Simulation summary

Within r²SCAN, the defect complex formed by inserting 1 F and 2 H into monoclinic HfO$_{2}$ (+1 charge state, configuration 424458) is found to have an energy change from the start of -0.89 eV.
Within r²SCAN, LuTaO$_{4}$ (lutetium tantalate) [I4$_{1}$/a] is found to have an electronic part of the relative permittivity at the r²SCAN level of 4.37. When LuTaO4 (M'-type fergusonite, P2/a, P2/c) is measured, the electronic permittivity is 4.18 (ceramic, 300 K, infrared reflectivity fit).
The (11-1) surface of Nb3Ru2CuSn3 [Cc] was studied in r²SCAN (remark: may be polar), where its surface energy per unit area equals 1.87 J m-2.
GaRhCl6 [Fdd2] was studied in the study of doping limits (r2SCAN, against HSE06's band edges), where its lowest Fermi level attainable by p-type doping, referenced to the VBM equals -0.28 eV, its depth of the n-type pinning level below the bottom of the conduction band equals -0.06 eV and its larger of the doping-limit offsets E$_{C}$ − E$_{lim}$(n) and E$_{lim}$(p) − E$_{V}$ equals -0.06 eV.
Within GGA-PBE, GeTh$_{2}$ (101) [I4/mcm] is found to have a surface energy per unit area of 1.29 J m-2.
CaNi4Ga2 [P42/mnm] (compare: mixture) was studied in RPBE, where its electronic band gap from the Hammer–Hansen–Nørskov (RPBE) functional equals 0.00 eV.
NbO-type tungsten mononitride (100) was studied in RPBE, where its RPBE-calculated oxygen adsorption energy ΔE_O* equals -0.54 eV.
Cu2O, doped with 10^19 cm⁻³ Li, grown at 1100 °C with anion share 0.4 was studied in HSE06 defect energies in mass-action equilibrium (remark: a lower limit), where its log₁₀(solubility/cm⁻³) equals 21.50.
LaRhSb [Pnma] was studied in r²SCAN, where its volume per atom equals 23.5 Å^3/atom.
Within r²SCAN, B$_{2}$BiPt$_{6}$ [R$\bar{3}$m] is found to have a total magnetic moment per atom of 0.00 μB per atom.
zinc-blende beryllium sulfide was studied in HSE, where its volume per atom equals 14.3 Å^3/atom.
Within r2SCAN+rVV10, N$_{5}$SrTh$_{4}$ [P4/nmm] is found to have a ΔH$_{f}$ of -1.68 eV per atom.
Within r²SCAN, Bi$_{3}$Ni$_{2}$Pd$_{2}$Sb [Pmm2] is found to have a ΔH$_{f}$ of -0.17 eV per atom.
Within r2SCAN+rVV10, Mg$_{2}$Na$_{3}$O$_{6}$Sb [C2/m] is found to have a density of 4.27 g/cm3, an energy relative to competing phases of -40 meV atom⁻¹ and a cohesion energy of 4.54 eV per atom.
Within HSE06+D3, PbCd(BO3)2 [R-3] is found to have a calculated minimum direct band gap of 3.64 eV, a density of 6.56 g/cm3 and an energy relative to competing phases of -7 meV atom⁻¹.
Within our DFT code (r2SCAN), InSe with 10% GaSe, doped with 10^17.6 cm⁻³ Cd, grown at 650 °C with anion share 0.75 is found to have a log10 of the hole concentration in cm⁻³ of 17.43, a log₁₀(solubility/cm⁻³) of 18.14 and a supersaturation Δμ of -0.139 eV.
Al$_{8}$Cu$_{4}$Hf [I4/mmm] was studied in r²SCAN, where its density equals 5.76 g/cm3, its energy relative to competing phases equals 41 meV atom⁻¹, its cohesion energy equals 4.15 eV per atom and its DOS(E$_{F}$) equals 0.27 per eV per atom.
Ba$_{2}$GaRh$_{3}$ [R$\bar{3}$m] was studied in r²SCAN, where its ΔH$_{f}$ equals -0.39 eV per atom.
Within our DFT code (PBE) with saddles, 200 nm grain size Cu–0.09% Zr with Σ5(310) CSL boundaries is found to have an intragranular solute content X$_{g}$ of 0.033 at%, an energy change on segregation of -1.63 eV and a log10 lifetime (h) of 6.40.
Within r²SCAN, AsDyS$_{2}$Th [Pnma] is found to have a shear modulus of 36 GPa and an E-modulus of 93 GPa.
InBr [Fm-3m] was studied in r²SCAN, where its ΔH$_{f}$ equals -0.71 eV per atom. In the lab, InBr (Cmcm) shows a formation enthalpy of -175.3 kJ/mol (298 K).
FeMnSiTa (111) [F$\bar{4}$3m] (no spin) was studied in r²SCAN (remark: may be polar), where its surface energy per unit area equals 3.45 J m-2.
rhombohedral strontium uranate was studied in GGA-PBEsol, where its density equals 8.02 g/cm3.
Within r²SCAN, YMoC [C2/m] is found to have a ΔH$_{f}$ of -0.21 eV per atom.
The (110) facet of Ba$_{2}$AlTaO$_{6}$ (barium aluminum tantalate) [Fm$\bar{3}$m] was studied in r²SCAN, where its ionization potential equals 6.03 eV.
BeF$_{5}$In (11$\bar{2}$) [C2/c] (against: InP) was studied in r2SCAN+rVV10, where its semilocal ionisation potential IP = E$_{vac}$ − E$_{V}$ equals 10.90 eV and its semilocal electron affinity χ = E$_{vac}$ − E$_{C}$ equals 4.65 eV.
Within r²SCAN, NiPtSb$_{2}$ [P$\bar{3}$m1] is found to have a ΔH$_{f}$ of -0.35 eV per atom.
Within our DFT code (PBEsol), Si: the Si(001) surface with 1 N, 3 P and 2 H added, and 3 Si removed, structure 3b3d63 is found to have an energy change from the start of -0.15 eV.
RuSiSm [P4/nmm] was studied in r²SCAN, where its density equals 7.72 g/cm3, its energy relative to competing phases equals -31 meV atom⁻¹ and its DOS(E$_{F}$) equals 0.75 per eV per atom.
Within VASP (PBEsol with hybrid band edges), InSe–GaSe mixed crystal with 20% GaSe and Cd impurities at a density of 10^15 cm⁻³ (growth conditions: 650 °C, anion share 0.6) (remark: in holes, at the solubility limit) is found to have a log10 of the doping limit in cm⁻³ of 15.77.
Within r²SCAN, Zn$_{2}$TiO$_{4}$ (zinc orthotitanate) [Imma] is found to have a density of 5.34 g/cm3, an energy relative to competing phases of 31 meV atom⁻¹ and a cohesion energy of 5.05 eV per atom. Experiment gives Zn2TiO4 (spinel, Fd-3m) a density of 5.12 g/cm³.
LaNa [P$\bar{3}$m1] was studied in r²SCAN, where its density equals 3.60 g/cm3, its cohesion energy equals 2.47 eV per atom and its DOS(E$_{F}$) equals 0.78 per eV per atom.